Computed values

Crystal & Space group & System & Theory & Remark & Result & experiment \\
\hline
NiPtFe & P3m1, No. 156 & under biaxial strain of -1% in the (0001) plane & r2SCAN & - & density of states within about 0.2 eV of the Fermi level 0.764 states/eV per atom; mean Fermi velocity 4.433 10⁵ m/s; spin polarisation near the Fermi level -59.06 %; largest spin moment on one atom 3.087 μB & - \\
PtZrSb$_{2}$Br$_{2}$ & Pm, No. 6 & - & rev-vdW-DF2 & - & volume 26.8 Å³/atom & - \\
ordered In$_{0.25}$Al$_{0.75}$As & R3m, No. 160 & under biaxial strain of +1.6% in the (0001) plane & GFN1-xTB (tight binding) & - & energy relative to the unstrained cell 3.743 meV/atom; mean in-plane stress, positive in tension 1.619 GPa & - \\
LaNbO4 & P-4m2 & - & PBEsol & doubtful & electron effective mass 0.65 m_e & - \\
ordered GeS$_{0.5}$Se$_{0.5}$ & - & sheet & PBE0@PBE & - & theoretical band gap 2.00 eV & - \\
ScB$_{5}$N$_{6}$ & R32, No. 155 & - & PBE+D3(BJ) & doubtful & hole mass (harmonic mean over directions) 2.674 m_e & - \\
alpha-quartz silicon(IV) oxide & - & - & PBE & - & volume 13.4 Å³/atom & volume 12.62 Å³/atom (diffraction) \\
HfSnO4 & Cmmm & +3% uniaxial strain along [100], other dimensions held & HSE06@PBE & - & theoretical band gap 3.60 eV & - \\
Si2CO6 & C2 & -1.5% biaxial strain in the (001) plane & PBE0@PBE & - & theoretical smallest direct gap 9.530 eV & - \\
SiSn & Pmma & - & SevenNet-l3i5 (machine-learned potential) & - & formation energy 0.13 eV/atom & - \\
MoNaSe$_{3}$ & Pm-3m, No. 221 & - & PET-MAD-S 1.6 (machine-learned potential) & - & volume 24.8 Å³/atom & - \\
ZrAl$_{2}$SrO$_{6}$ & P4/mmm, No. 123 & - & rigid-ion Morse (force field) & without LO-TO splitting & highest zone-center phonon 885 cm-1 & - \\
Ba2FeNbO6 & I4/mmm & - & revTPSS & - & magnetic moment 0.50 μB/atom & - \\
Al$_{3}$Ga$_{2}$YN$_{6}$ & Cm, No. 8 & - & PET-OMat-S (machine-learned potential) & - & formation energy -1.05 eV/atom & - \\
Al$_{2}$RuWTi & I4mm, No. 107 & - & r2SCAN & - & formation energy -0.38 eV/atom & - \\
ordered Cd$_{0.5}$Zn$_{0.5}$O & P3m1, No. 156 & under biaxial strain of -2.25% in the (0001) plane & PET-OMAD-S (machine-learned potential) & without LO-TO splitting & highest zone-center phonon 553 cm-1 & - \\
ordered Sn$_{0.5}$Ge$_{0.5}$Se$_{2}$ & P2$_{1}$/c, No. 14 & ε_[010] = +1.6%, uniaxial & LDA & doubtful & density of states within about 0.4 eV of the Fermi level 0.258 states/eV per atom & - \\
Al$_{2}$GaYN$_{4}$ & P-42m, No. 111 & - & PBEsol & - & bulk modulus 165 GPa & - \\
CaCsI$_{2}$Br & Pmmm, No. 47 & under biaxial strain of +2% in the (001) plane & PBEsol & - & longest distance from Br to its first shell of neighbours 2.829 Å; strain normal to the (001) plane -1.182 % & - \\
AlCuPt$_{2}$ & P4/mmm, No. 123 & ε_[110] = -1.5%, uniaxial & EAM (force field) & doubtful: it relaxed to a cell whose proportions differ from the given one's by over 8% & energy relative to the unstrained cell 1.816 meV/atom; uniaxial stress, positive in tension -2.784 GPa & - \\
MnGeO$_{2}$ & C2/m, No. 12 & - & rev-vdW-DF2 & - & magnetic moment 1.16 μB/atom & - \\
LiNbO3-type lithium metatantalate & - & under uniaxial strain of +1.5% in the [11-20] direction, other dimensions fixed & PET-MAD-S 1.6+D3(BJ) (machine-learned potential) & - & energy relative to the unstrained cell 1.649 meV/atom; uniaxial stress, positive in tension 3.405 GPa & - \\
cubic Sr$_{2}$MgOsO$_{6}$ & No. 225 & - & PBEsol & - & lattice constant a 7.864 Å; density 6.633 g/cm³; mean distance to the nearest neighbour 2.100 Å; shortest distance from Mg to its first shell of neighbours 2.015 Å; longest distance from Mg to its first shell of neighbours 2.015 Å & - \\
Ti8C5 & R-3m & - & PBEsol+SOC & - & theoretical band gap 0.00 eV & - \\
NiK$_{2}$O$_{2}$ & I4/mmm, No. 139 & under biaxial strain of -3% in the (001) plane & PET-OMat-S (machine-learned potential) & - & lowest optical phonon at the zone centre (negative if imaginary) 96.80 cm⁻¹ & - \\
TaMnBa$_{2}$O$_{6}$ & P4/mmm, No. 123 & - & revTPSS & - & density of states within about 0.2 eV of the Fermi level 0.072 states/eV per atom; spin polarisation near the Fermi level 98.53 %; largest spin moment on one atom 3.729 μB & - \\
ordered In$_{0.5}$Ga$_{0.5}$S & - & sheet, constrained to the InGaSe$_{2}$ lattice & PBE & - & electron affinity 5.14 eV & - \\
B2 CuY & - & - & PBEsol & doubtful & density of states within about 0.2 eV of the Fermi level 0.564 states/eV per atom; mean Fermi velocity 6.009 10⁵ m/s & - \\
In$_{3}$Se$_{2}$S & - & sheet & r2SCAN & - & lattice constant a 3.985 Å; lattice constant b 20.69 Å; mean distance to the nearest neighbour 2.600 Å; height between the outermost atoms 5.400 Å & - \\
hafnium(IV) silicate (HfSiO$_{4}$) & P2$_{1}$, No. 4 & - & PBEsol & - & theoretical band gap 2.72 eV & HfSiO4 (amorphous): band gap 6.0 eV \\
Au$_{4}$CeSi$_{2}$ & Cmmm, No. 65 & - & LDA (VWN) & doubtful & density of states within about 0.2 eV of the Fermi level 1.184 states/eV per atom; spin polarisation near the Fermi level 65.28 % & - \\
RhPtCoRu & P4mm, No. 99 & - & WC & doubtful & magnetic moment 0.38 μB/atom & - \\